CrP2 [P-6m2, hexagonal] was studied in RPA@r²SCAN, where its ΔH_f equals -0.35 eV/atom.
Within r²SCAN+D3(BJ), ordered Sb2S0.5Se1.5Te [R3m, rhombohedral] (-3% biaxial strain in (0001), no Poisson relaxation) is found to have an E_strain of 19.71 meV per atom and an average in-plane stress (σ_xx + σ_yy)/2 (tensile > 0) of -3.928 GPa.
CoRu4Zr5 [P4/mmm, tetragonal] (at 9 GPa) was studied in r2SCAN (remark: doubtful), where its density of states within about 0.2 eV of the Fermi energy equals 0.395 states/eV per atom.
Within SG4, Ge4SeTe3 [Cm] (-1.2% biaxial strain in the (001) plane) is found to have an E_strain of 1.971 meV per atom and an average in-plane stress (σ_xx + σ_yy)/2 (tensile > 0) of -1.011 GPa.
BaO3Zr [P21/m, monoclinic] (at the lattice parameters of BaTiO3) was studied in r2SCAN, where its electron effective mass equals 0.59 m₀.
Within HSE06, Rb2K2AgAuSb2 [Pm] is found to have a computed minimum direct energy gap of 1.771 eV.
CaSc2O4 [Pnma] (+4.5% uniaxial strain along [010]) was studied in PBEsol, where its atomic volume equals 11.8 Å^3/atom. Measurements on unstrained CaSc2O4 (Pnma) find a volume of 12.20 Å³/atom (diffraction).
Cu5Fe [Cmmm] was studied in PET-OMat-S (machine-learned potential), where its atomic volume equals 11.9 Å^3/atom.
LaFCl2 [P63/mmc] was studied in HSE06+D3, where its atomic volume equals 24.4 Å^3/atom.
Within v2-sregTM, Cl6Hf2Li [P-31m, trigonal] is found to have a density of states within about 0.2 eV of the Fermi energy of 0.808 states/eV per atom.
Within r2SCAN, Ge2HfTaW2 [P4mm, tetragonal] (at the lattice parameters of HfTaV2Ge2) is found to have an avg. NN distance r_NN of 2.607 angstrom and an average distance from the W site to its 8 nearest neighbors of 2.622 angstrom.
LaMnGe [P4/nmm] (-2% uniaxial strain along [001]) was studied in PET-OMat-S (machine-learned potential), where its atomic volume equals 21.8 Å^3/atom.
CMo2N4Ta3 [P3m1, trigonal] was studied in PBEsol, where its ΔH_f equals -0.90 eV/atom.
Within HSEsol, ordered VPtS3Te0.5Se0.5 [Cm, monoclinic] is found to have a magnetization M of 0.22 μ_B/atom.
MgPd6Ta [P4/mmm, tetragonal] was studied in r2SCAN, where its C33 equals 224.7 GPa, its C44 equals 102.5 GPa, its VRH Poisson's ratio equals 0.310, its longitudinal wave speed c_L in a polycrystal equals 4.874 km/s, its aggregate shear-wave velocity V_S equals 2.557 km/s and its Debye temperature from elastic wave velocities equals 343.8 K.
Ga10La2Ni [I4/mmm, tetragonal] (biaxial ε_∥ = +2%, (100) plane) was studied in PBEsol+DMFT, where its largest screened d-shell local moment in the paramagnetic phase equals 0.039 μB, its largest instantaneous d-shell magnetic moment equals 0.985 μB and its QP mass enhancement equals 1.042.